Computed values

At the r²SCAN level, a substitutional Zn impurity at the Ga site in Nb4InGaB2 (space group P-6m2) (1/4 substitution) shows a lattice constant a of 3.227 Å, a cell length c of 14.05 Å, an average of the 6 shortest interatomic distances from the doping site of 2.828 Å and a relative change in mean atomic volume of -0.018 %.

According to r²SCAN, NbAu2 (space group I4/mmm) has a lattice constant a of 2.911 Å and a cell length c of 12.35 Å.

According to r²SCAN, WRh7 (space group Fm-3m) has a lattice constant a of 7.646 Å.

According to r²SCAN, a substitutional Si impurity at the Ga site (site 1 of 2) in ZnGa4GeN6 (space group Cm) (1/12 substitution) has a lattice constant a of 5.514 Å, a b of 9.557 Å, a cell length c of 5.191 Å, an average of the 4 shortest interatomic distances from the doping site of 1.792 Å and a relative change in mean atomic volume of 0.056 %.

At the r²SCAN level, Nb2CuC MAX phase shows a lattice constant a of 3.130 Å and a cell length c of 13.17 Å. Measurements on Nb2CuC (P63/mmc) find a = 3.153, c = 13.587 Å (powder, X-ray diffraction).

According to r²SCAN, a substitutional Sb impurity at the Ga site in rocksalt gallium mononitride (space group Fm-3m) (1/27 substitution) has a lattice constant a of 4.254 Å, an average of the 6 shortest interatomic distances from the doping site of 2.193 Å and a relative change in mean atomic volume of 2.645 %.

At the r²SCAN level, a substitutional Pt impurity at the Ni site in Ni3In (space group Pm-3m) (1/24 substitution) shows a lattice constant a of 3.716 Å, an average of the 12 shortest interatomic distances from the doping site of 2.675 Å and a relative change in mean atomic volume of 1.419 %.

At the r²SCAN+rVV10 level, a substitutional Bi impurity at the Se site (next to 3 As) in Sn2As2Se5 (space group P-3m1) (1/20 substitution) shows a lattice constant a of 3.980 Å and an average of the 3 shortest interatomic distances from the doping site of 2.874 Å.

According to r²SCAN, SrTiSb2 (space group R-3m) has a lattice constant a of 4.191 Å, a cell length c of 22.44 Å, a mass density of 5.531 g cm⁻³, a ⟨dNN⟩ of 2.960 Å and a shortest interatomic contact of 2.847 Å.

According to r²SCAN+rVV10, SnZnS2 (space group P63mc) has a lattice constant a of 3.802 Å, a cell length c of 14.88 Å, a mass density of 4.425 g cm⁻³, a ⟨dNN⟩ of 2.424 Å and a mean interlayer distance of 7.441 Å.

At the r²SCAN level, La2IrAgZn (space group P-1) shows a lattice constant a of 4.329 Å, a b of 7.762 Å and a cell length c of 7.824 Å.

At the r²SCAN level, a substitutional Cd impurity at the Zn site (next to 3 Hf, 8 Ni and 3 Zn) in HfNi3Zn2 (space group P-3m1) (1/12 substitution) shows a lattice constant a of 4.188 Å, a cell length c of 10.36 Å, an average of the 14 shortest interatomic distances from the doping site of 2.772 Å and a relative change in mean atomic volume of 1.278 %.

According to r²SCAN, Li2ClBr (space group P-4m2) has a lattice constant a of 3.990 Å and a cell length c of 5.635 Å.

According to GGA-PBEsol, a substitutional Cl impurity at the Se site (site 2 of 4) in KAsSe2 (space group Cc) (1/16 substitution) has a lattice constant a of 7.750 Å, a b of 10.53 Å, a cell length c of 12.55 Å and a relative change in mean atomic volume of -0.150 %.

At the r²SCAN+D3(BJ) level, CuAu-ordered CuAlSe2 (space group P-4m2) shows a lattice constant a of 3.862 Å and a cell length c of 5.656 Å.

According to r²SCAN+D3(BJ), a substitutional Ga impurity at the Hf site in 1T-hafnium(IV) selenide (space group P-3m1) (Ga doping level: 11.1%) has a lattice constant a of 3.736 Å, a cell length c of 6.117 Å, an average of the 6 shortest interatomic distances from the doping site of 2.622 Å and a relative change in mean atomic volume of -1.731 %.